Calculated properties

LaVN$_2$(10$\bar{1}$0) surface (space group P3$_1$21), slab thickness = 11.2 Å by PBEsol → work function φ 3.3 eV
VIr3 (space group Pm-3m), Nb substituting for V, 1 in 8 by r2SCAN → a-axis length 3.822 Å, ⟨d$_{NN}$⟩ (dopant site, 12-fold coordination) 2.734 Å, atomic volume change ΔΩ/Ω$_0$ 0.953 %
Sc$_4$RhAu$_2$Ag (space group R$\bar{3}$m) by r2SCAN → cell volume per atom 19 Å^3/atom
Ta$_2$Nb$_3$CN$_4$ (space group P$\bar{6}$m2), zirconium incorporated on the niobium sublattice (site 2 of 2), 1/12 substitution by r2SCAN+rVV10 → DOS near E$_F$ (about ±0.4 eV) 0.356 states/eV per atom
disilver hydrogen phosphate (space group P3$_1$12), cadmium incorporated on the silver sublattice (5-fold site), 1/6 substitution by WC (remark: doubtful: it includes the strain energy of another functional's geometry) → energy of substitution -0.9 eV
BaSn$_2$Te$_3$(010) surface (space group P$\bar{1}$), slab thickness = 20.9 Å by HSE06 → computed minimum direct band gap 0.906 eV
barium aluminum oxide (space group P2$_1$/m) by WC (remark: doubtful) → hole eff. mass (directional harmonic avg.) 2.092 m_0
ScNi$_5$Al$_4$ (space group P4/mmm) by PBEsol → lowest optical phonon frequency at Γ (imaginary shown as negative) 84.96 cm⁻¹
Pt$_6$SnPb (space group P4/mmm) by PBEsol → DOS near E$_F$ (about ±0.4 eV) 0.341 states/eV per atom, ΔE$_{mix}$ vs. Pm$\bar{3}$m Pt$_3$Sn and Pm$\bar{3}$m Pt$_3$Pb 1.112 meV atom⁻¹
Cu$_2$HgSnS$_2$Se$_2$ (space group P1) by GAM → cell volume per atom 25 Å^3/atom
D88 Zr$_5$Si$_3$, gallium incorporated on the silicon sublattice, 1/12 substitution by PET-OMat-S (machine-learned potential) → energy of substitution 0.8 eV
copper metagermanate (space group P2$_1$/c) by PBEsol+DMFT → computed bandgap energy 3.3 eV; vs experimental value: CuGeO3 (Pmma): optical gap 3.5 eV (roughly, at an unstated temperature, from the absorption edge)
MnPdS2 (space group R-3m), (11-20) surface, 4.7 Å film by HSE06 → DOS near E$_F$ (about ±0.2 eV) 0.159 states/eV per atom, spin polarisation near the Fermi level 62.25 %, largest local magnetic moment (spin contribution) 4.224 Bohr magnetons
Ba$_3$Y$_2$O$_6$(101) surface (space group I4/mmm), slab thickness = 4.3 Å by r2SCAN → E$_{surf}$ 0.7 J m-2
Ba$_4$Zn$_4$P$_2$BiSbO$_2$ (space group P1) by r2SCAN → cell volume per atom 24 Å^3/atom
AgCuAsO$_4$ (space group I$\bar{4}$) by PBEsol (remark: doubtful: the moment doesn't fit the electron count, so bands are partly filled on this k-mesh) → largest local magnetic moment (spin contribution) 0.514 Bohr magnetons
TiV$_3$O$_8$ (space group Pm), neutral vanadium vacancy (site 1 of 3), supercell of 24 atoms by PBEsol (remark: doubtful: the moment doesn't fit the electron count, so bands are partly filled on this k-mesh) → DOS near E$_F$ (about ±0.4 eV) 0.292 states/eV per atom, spin polarisation near the Fermi level 24.41 %, total spin magnetic moment of the cell 0.859 Bohr magnetons, largest local magnetic moment (spin contribution) 0.214 Bohr magnetons
PbB$_2$Se$_4$(100) surface (space group I422), slab thickness = 11.1 Å by HSE06 → average nearest-neighbor distance ⟨d$_{NN}$⟩ 2.207 Å, film thickness measured between the outermost atomic centers 9.713 Å, minimum interatomic distance 2.048 Å
β2-Na2ThF6, (10-10) surface plane, 15.6 Å film by OFR2 (remark: doubtful: it includes the strain energy of another functional's geometry) → E$_{surf}$ 0.3 J m-2
SrRhAs(001) surface (space group P2$_1$3), slab thickness = 13.0 Å by HSE06 → computed bandgap energy 0.0 eV
BaSrZnAl(11$\bar{2}$0) surface (space group R3m), slab thickness = 4.5 Å by HSE06 (remark: doubtful: it includes the strain energy of another functional's geometry) → E$_{surf}$ 0.5 J m-2
Ti$_3$Ta$_2$Al$_2$C$_3$ (space group R$\bar{3}$m), neutral aluminum-on-titanium antisite defect (6-fold site), supercell of 40 atoms by r2SCAN+SOC → DOS near E$_F$ (about ±0.4 eV) 0.283 states/eV per atom
RhCu2Al3 (space group P-3m1), (11-20) surface, 6.3 Å film by HISS (remark: doubtful: it includes the strain energy of another functional's geometry) → E$_{surf}$ 1.5 J m-2
TiSTe (space group R$\bar{3}$m), ultrathin sheet, 1 layer thick by MS-PBEl (remark: doubtful: it includes the strain energy of another functional's geometry) → ΔE$_f$ -1.1 eV/atom